Computed values

orthorhombic AuInAsCl [Pmn2_1, #31], (100)-oriented surface, 6.1 Å thick film by DFT-PBE => surface energy γ -0.09 J/m^2
orthorhombic TiOBr [Pmmn, #59], two-dimensional (2D) nanosheet, 2 layers thick by r2SCAN+rVV10 => work function 4.84 eV
SnPt2S2Se4 [C2] by rev-vdW-DF2 => harmonic average of the effective mass of holes over crystal directions 0.453 m0
SnSb2Se2Te2 [R3m] by DFT (LDA) (remark: doubtful: it includes the strain energy of another functional's geometry) => formation energy per atom -0.20 eV atom⁻¹
orthorhombic Ta2O5 [Cmmm, #65], (010)-oriented surface, 13.0 Å thick film by WC => calculated lowest direct bandgap 2.010 eV; vs lab value: bulk Ta2O5 (Amm2): band gap = 4.0 eV (powder, diffuse reflectance)
BiSb3SeTe5, two-dimensional (2D) nanosheet by DFT-PBE => VBM depth below vacuum 4.94 eV
CoP3 [Im-3], Ni substituting for Co, 1 in 8 by DFT-PBE (remark: doubtful) => D(E) averaged from about 0.4 eV below to about 0.4 eV above EF 0.167 states/eV per atom
monoclinic ordered ReSi0.5Ge0.5 [P2_1, #4], (100)-oriented surface, 9.6 Å thick film by SevenNet-0 (machine-learned potential) => surface energy γ 1.13 J/m^2
orthorhombic SrPbHfTiO6 [Pmmm, #47] by PBE+U => harmonic average of the effective mass of holes over crystal directions 0.505 m0
Mo2Te3S [Cm], sheet, 2 layers by DFT (LDA) (remark: doubtful) => EA 4.82 eV
hexagonal BaCu [P6_3/mmc, #194], (10-10)-oriented surface, 3.9 Å thick film by DFT-PBE => calculated Eg 0.00 eV
monoclinic BaTa3O6 [Cm, #8], neutral Ta interstitial, 30-site supercell by DFT (r2SCAN) => D(E) averaged from about 0.4 eV below to about 0.4 eV above EF 0.271 states/eV per atom